DFT results

- Ta$_2$TiCo$_9$ (No. 164): DFT (r2SCAN) (remark: without LO-TO splitting) highest optical phonon frequency at Γ 302 1/cm
- Al$_2$GaB$_2$P$_5$ (No. 8): DFT (PBEsol) (remark: without LO-TO splitting) highest optical phonon frequency at Γ 686 1/cm
- Mg$_2$Cd$_2$S$_3$Se (No. 160): hybrid DFT (HSE06) (remark: without LO-TO splitting) highest optical phonon frequency at Γ 375 1/cm
- In$_3$Al$_2$P$_2$As$_3$ (No. 160): DFT (PBEsol) (remark: without LO-TO splitting) highest optical phonon frequency at Γ 426 1/cm
- LiGeNO (No. 160): SevenNet-l3i5 (machine-learned potential) (remark: without LO-TO splitting) highest optical phonon frequency at Γ 745 1/cm
- 1T-tantalum(IV) sulfide, +3.6% [11-20] uniaxial strain: DFT (LDA) (remark: without LO-TO splitting) highest optical phonon frequency at Γ 371 1/cm [experimental value: unstrained TaS2 (2H, P63/mmc): highest zone-centre phonon = 400 cm⁻¹ (Raman spectroscopy)]
- VCu$_3$ (No. 221): HSE12 (remark: without LO-TO splitting) highest optical phonon frequency at Γ 245 1/cm
- Cs$_2$TeBr$_4$I$_2$ (No. 139): MACE-MPA-0 (machine-learned potential) (remark: without LO-TO splitting) highest optical phonon frequency at Γ 175 1/cm
- ZrTiCo$_2$Cu$_2$In$_2$ (No. 115), (110) biaxial strain, ε = +0.8%: PET-MAD-S 1.6 (machine-learned potential) (remark: without LO-TO splitting) highest optical phonon frequency at Γ 232 1/cm
- Ga5N4P (Imm2): PET-MAD-S 1.6 (machine-learned potential) (remark: without LO-TO splitting) highest optical phonon frequency at Γ 659 1/cm
- WPd$_2$Ag (No. 123), (001) biaxial strain, ε = +0.75%: DFT (r2SCAN) (remark: without LO-TO splitting) highest optical phonon frequency at Γ 207 1/cm
- ZrAuAl (No. 216): EAM (force field) (remark: without LO-TO splitting) highest optical phonon frequency at Γ 182 1/cm
- Fe3PdP (Pm-3m): HSE12 (remark: without LO-TO splitting) highest optical phonon frequency at Γ 565 1/cm
- Cd2HgS2Te (P3m1): DFT (PBEsol) (remark: without LO-TO splitting) highest optical phonon frequency at Γ 284 1/cm
- carbon (No. 227): DFT (PBEsol) (remark: without LO-TO splitting) highest optical phonon frequency at Γ 1306 1/cm [experimental value: highest zone-centre phonon = 1332 cm⁻¹ (diamond, single crystal, Raman)]
- zirconium monosulfide (No. 189): DFT (PBEsol) (remark: without LO-TO splitting) highest optical phonon frequency at Γ 379 1/cm